Simulation summary

NbPt6Sn (P4/mmm, no. 123) by r2SCAN+SOC => energy of formation -0.5 eV/atom
beta-GaN, +3% strain applied along the [111] axis by DD-PBE0 => theoretical band gap 2.7 eV; vs experiment: unstrained GaN (zincblende, F-43m): band gap 3.3 eV (0 K, direct)
CuNiSn4 (R-3m, no. 166) by RPA@r2SCAN => energy of formation -0.1 eV/atom
Ba2MnTeO6 (Fm-3m), +1.5% biaxial strain in the (001) plane by TM (remark: not the ground state) => largest spin moment on one atom 4.447 μB; vs experiment: unstrained Ba2MnTeO6 (Fm-3m): ordered moment 4.34 μB (for Mn, 2.1 K, neutron powder diffraction)
Fe2CrCSn (P4/mmm) by HSE06 hybrid DFT (remark: doubtful) => volume 14 Å³/atom
Zn4AuCu (P4/mmm), on the lattice of Pd4AuCu by rev-vdW-DF2 => density of states within about 0.2 eV of the Fermi level 0.231 states/eV per atom
Li2HgBr4 (I-42m), at 0.5 GPa by PBEsol+D3(BJ) => theoretical band gap 2.2 eV
MnPd2Pb (Fm-3m, no. 225), -1.2% biaxial strain parallel to (001) by GGA-PBEsol => density of states within about 0.2 eV of the Fermi level 0.495 states/eV per atom, mean Fermi velocity 6.090 10⁵ m/s, spin polarisation near the Fermi level -9.61 %, largest spin moment on one atom 4.026 μB, energy relative to the unstrained cell 0.257 meV/atom, mean in-plane stress, positive in tension -0.111 GPa
AlGaTe5 (I-4, no. 82) by SCAN+rVV10 => hole mass (harmonic mean over directions) 0.432 m_e
NaLaIn2Cl6 (R3, no. 146) by r2SCAN meta-GGA (remark: doubtful) => mean electron mass 7.30 m_e
Ta2O5 (Cmmm, no. 65) by r2SCAN meta-GGA (remark: doubtful: two programs disagree under PBEsol) => static permittivity 269; vs experiment: Ta2O5 (phase not stated): static permittivity 25 (bulk material)
Cd2Zn3S3Te2 (R3m, no. 160) by GGA-PBEsol => lowest optical phonon at the zone centre (negative if imaginary) 24.34 cm⁻¹, mean lattice thermal conductivity at 300 K 2.776 W/(m K), lattice thermal conductivity across the c axis at 300 K 3.362 W/(m K), mean lattice thermal conductivity at 300 K with a single isotope of each element 2.825 W/(m K)